DFT-PBE run on In6P5As (space group C222, no. 21), Ge substituting for P (site 1 of 3), 10% Ge (remark: doubtful) finished: total spin moment per cell = 0.019 μB, highest spin moment of any atom = 0.002 μB
DFT-PBEsol run on Nb2CN(11-20) (space group P3m1, no. 156), 8.1 Å film finished: DOS within ~0.2 eV of EF = 0.549 states/eV per atom
rev-vdW-DF2 run on alpha-tin monoselenide, 2D sheet, 4 layers finished: valence band maximum below the vacuum level = 4.55 eV [measured: SnSe (orthorhombic (GeS-type, Pnma)): ionisation energy = 4.92 eV ((100) face, XPS secondary cut-off)]
DFT-r2SCAN run on TiMoNi4(110) (space group C2/m, no. 12), 10.1 Å film finished: computed electronic band gap = 0.00 eV
DFT-PBEsol run on CdI2-type hafnium disulphide, 2D sheet, 3 layers finished: computed direct gap Eg,dir = 1.827 eV
DFT-PBE run on cristobalite-type AlPO4 (space group I-4), (100) surface, 10.2 Å film finished: average nearest-neighbor distance ⟨dNN⟩ = 1.586 Å, film thickness measured between the outermost atomic centers = 9.417 Å, shortest nearest-neighbor distance = 1.466 Å
DFT-HSE06 run on HfSn2S4Se2 (space group P3m1, no. 156), neutral Se-on-Sn antisite (next to 3 S and 3 Se), 36-atom cell finished: computed largest spacing between adjacent energy levels near the Fermi level = 1.361 eV, computed energy gap between occupied and unoccupied states = 1.361 eV
DFT-r2SCAN run on CaC2-II (space group C2/c), (010) surface, 6.1 Å film finished: valence band maximum below the vacuum level = 5.14 eV
DFT-PBEsol run on GeSiO4 (space group Cmmm, no. 65), neutral O vacancy defect (next to 2 Ge and 1 Si), 24-atom cell finished: average outward breathing displacement of the defect's nearest neighbours = -0.076 Å, largest displacement magnitude among host-lattice atoms = 0.167 Å
revPBE run on SnSe2 (tin(IV) selenide) (space group Fd-3m, no. 227) (remark: doubtful: it includes the strain energy of another functional's geometry) finished: E_form = -0.29 eV/atom [measured: SnSe2 (P-3m1): formation enthalpy = -120 kJ/mol (298 K, thermochemical tables)]
DFT-PBEsol run on MgAl(001) (space group Fd-3m, no. 227), 8.5 Å film (remark: doubtful: the k-mesh, or the interpolation on it, may be too coarse) finished: work function φ = 4.06 eV
r2SCAN+rVV10 run on MnFe2Co2 (space group Immm, no. 71) finished: DOS within ~0.2 eV of EF = 0.653 states/eV per atom, near-EF spin polarization = -49.21 %, highest spin moment of any atom = 3.157 μB